First-principles data

Within DFT (r2SCAN), Pr2TiO5 [Pnma] is found to have a volume per atom of 15 A^3/atom.

The (113) surface of Mo7Tc [P4/mmm] was studied in DFT (r2SCAN), where its vacuum work function equals 4.3 eV.

monoclinic NaYIrO$_4$ (sodium yttrium iridium oxide) [No. 14] was studied in DFT (r2SCAN), where its theoretical density equals 6.86 g/cm^3, its energy relative to competing phases equals 166 meV/atom and its cohesive energy per atom equals 5.41 eV/atom.

monoclinic Tl$_4$As$_2$S$_5$ [No. 8] was studied in r2SCAN with independent particles and HSE06's gap, where absorption reaches 1 per μm (remark: by direct transitions alone, 0.43 eV above the indirect gap), where its photon energy at α = 1 × 10⁴ cm⁻¹ equals 1.84 eV.

A (31$\bar{1}$) slab of monoclinic Hf$_2$TiO$_6$ (hafnium titanium oxide) [No. 15] was studied in DFT (r2SCAN), where its γ$_{surf}$ equals 1.2 J/m2.

InTe [R3m] was studied in DD-RSH-CAM with spin-orbit coupling, where its theoretical VBM–CBM gap equals 0.9 eV. In the lab, InTe (I4/mcm) shows a band gap of 0.22 eV (polycrystal, optical absorption).

Within r2SCAN+rVV10, tetragonal In$_4$Sb$_3$Se [No. 121] is found to have a bulk modulus of 42 GPa.

Within at 0 K, r2SCAN+rVV10, Rb3V5O14 [P31m] is found to have a largest clamped electro-optic coefficient of 15.52 pm/V, a constant-strain EO figure of merit n³r in the most favorable direction of 118.9 pm/V and a largest clamped electro-optic figure of merit n³r/ε with ε along the field of 8.54 pm/V.

tetragonal Na$_2$NbF$_6$ (sodium niobium fluoride) [No. 136] was studied in hybrid DFT (HSE06), where its theoretical VBM–CBM gap equals 2.4 eV.

A (102) slab of tetragonal Co$_4$Be$_3$B (cobalt beryllium boride) [No. 123] was studied in DFT-PBEsol, where its vacuum work function equals 4.6 eV.

Within r2SCAN+rVV10, the (001) surface of Li4Ba3As4 [Immm] is found to have a γ$_{surf}$ of 0.8 J/m2.

ZrTe4 [P4/mcc] was studied in DFT (r2SCAN), where its thermal-conductivity-weighted median phonon mean free path at room temperature from r2SCAN BTE calculations equals 51.7 nm and its four-phonon contribution to the total scattering rate of heat-carrying phonons at room temperature (BTE, r2SCAN) equals 3.0 %.